Computed values

According to DFT-PBEsol, LaRhSi3 in Fmm2, orthorhombic has a computed band gap of 0.00 eV. In experiments on LaRhSi3 (tI10 (BaNiSn3 type), I4mm), the band gap is 0 eV (a metal, no gap).

According to DFT-HSE06, Hf3ZrTi2Au3Cu3 in Cmm2, orthorhombic (+2.4% [001] uniaxial strain) has a computed band gap of 0.00 eV.

At the DFT (LDA) level, ZnN2 in C2/m, monoclinic (lattice parameters set to HgN2 values) shows a computed band gap of 0.42 eV.

According to DFT-r2SCAN, Sr4SnTe5 in I4/mmm (+1.5% uniaxial strain along [001]) has a computed band gap of 1.05 eV.

At the GW (G0W0 from r2SCAN) level, vacancy-ordered double perovskite Cs2SnBr6 in Fm-3m, cubic shows a computed band gap of 3.74 eV.

According to HISS, In3GaSe4 in R3m, rhombohedral has a computed band gap of 1.45 eV.

At the TASK level, Ba2LaTaO6 in R-3, rhombohedral shows a computed band gap of 4.99 eV.

At the DFT-HSE06 level, Zn2TeSe in P-4m2, tetragonal shows a computed band gap of 1.94 eV. Measurements on ZnSe0.5Te0.5 (alloy, F-43m) find a band gap of 2.12 eV.

At the DFT-PBEsol level, K2CdSnBi2 in P3m1, trigonal (lattice parameters set to K2PbSnBi2 values) shows a computed band gap of 0.00 eV.

At the DFT-r2SCAN level, SiGe in R-3m, rhombohedral shows a computed band gap of 0.54 eV. When Si0.5Ge0.5 (alloy, amorphous) is measured, the optical gap is 1.43 eV (film, hydrogenated a-Si,Ge:H, about 50 at.% Ge, magnetron sputtered, Tauc plot).

At the DFT-HSE06 level, LiGaS2 in P-4m2, tetragonal shows a computed band gap of 3.43 eV. As measured, LiGaS2 (orthorhombic Pna21) has a band gap of 4.15 eV (single crystal, optical absorption).

At the HISS level, ZrPd2Cu in I4/mmm, tetragonal shows a computed band gap of 0.00 eV.

According to N12-SX, MoCu3 in P4/mmm, tetragonal (lattice parameters set to TaCu3 values) has a computed band gap of 0.00 eV.

According to DFT-HSE06, Ca2Sb in P4/nmm, tetragonal (lattice parameters set to Y2Sb values) has a computed band gap of 0.00 eV.

At the DFT-HSE06 level, Sn2PbSi5 in P-42m, tetragonal (-2.25% [001] uniaxial strain) shows a computed band gap of 0.33 eV.

At the DFT-PBEsol level, HfV3N4 in Pmm2, orthorhombic (lattice parameters set to HfNb3N4 values) shows a computed band gap of 0.00 eV.

According to DD-r2SCANH, ScAs3Se6 in R3m, rhombohedral has a computed band gap of 0.98 eV.

At the AM05 level, Ni2GaAl in P63/mmc, hexagonal shows a computed band gap of 0.00 eV.

According to DSH, α-Mg2C3 (-3.6% (001) biaxial strain) has a computed band gap of 3.33 eV.

At the DFT-HSE06 level, NiZrO3 in R-3, rhombohedral shows a computed band gap of 4.73 eV.

At the WC level, Pb2GeSi9 in P3m1, trigonal shows a computed band gap of 0.00 eV.

According to DFT-PBEsol, BeZnSe2 in Pmc21, orthorhombic has a computed band gap of 2.32 eV.

At the HSE06+D3(BJ) level, H3BOF4 in P-1, triclinic (under 3 GPa pressure) shows a computed band gap of 10.62 eV.

At the DFT-HSE06 level, SnSe2 in I-42d, tetragonal (-1.5% [110] uniaxial strain) shows a computed band gap of 2.30 eV. Experiment gives unstrained SnSe2 (P-3m1) a band gap of 1.0 eV.

According to DFT-HSE06, Rb2SiSe3 in P-1, triclinic has a computed band gap of 2.99 eV.

At the TPSSh level, NaCrTiS4 in Cm, monoclinic (under 2.5 GPa pressure) shows a computed band gap of 0.90 eV.

According to DFT-HSE06, Li6YLuAs4 in C2/m, monoclinic (+3% (100) biaxial strain) has a computed band gap of 0.66 eV.

According to DFT-PBEsol, YbIn2Sb2 in P-3m1, trigonal (lattice parameters set to YbCd2Sb2 values) has a computed band gap of 0.00 eV.

According to DFT-HSE06, Pd5Ag3 in Cmmm, orthorhombic has a computed band gap of 0.00 eV.

According to DFT-HSE06, BaRhAg2 in R3m has a computed band gap of 0.00 eV.

At the DFT-HSE06 level, Cd3Zn3S4Se2 in P3m1 shows a computed band gap of 2.22 eV.

According to QSGW, ZnAl2GeO6 in R3, rhombohedral has a computed band gap of 7.43 eV.